CaPbGeO4 (Fdd2) by hybrid DFT (HSE06) → volume per atom 15 Å³/atom
Ag3Hg2In3Se8 (P-4) by HISS → volume per atom 28 Å³/atom
ZnCdSn2O6 (R32) by DFT (PBEsol) → volume per atom 12 Å³/atom
dilithium oxide (Li2O) (P4_2/mnm) by rigid-ion Morse (force field) → volume per atom 10 Å³/atom; vs lab value: Li2O (Fm-3m): volume 8.22 Å³/atom (diffraction)
CaIrSn (P-62m) by r2SCAN+SOC → volume per atom 21 Å³/atom
Ti4Mo (I4/m) by EAM (force field) → volume per atom 17 Å³/atom
AgAuNi6In2 (Cm) by DFT (PBEsol) → volume per atom 14 Å³/atom
TiCoNi2Si2 (P2_1/m) by DFT (r2SCAN) → volume per atom 12 Å³/atom
MnCo2NiPt4 (Fmm2) by DFT (r2SCAN) → volume per atom 14 Å³/atom
IrAlO4 (Cmmm) by hybrid DFT (HSE06) → volume per atom 10 Å³/atom
Sc2Hf3N4 (P-3m1) by PET-OMAD-S (machine-learned potential) → volume per atom 13 Å³/atom
LaNiSi2 (R-3m) by PET-OMat-S (machine-learned potential) → volume per atom 18 Å³/atom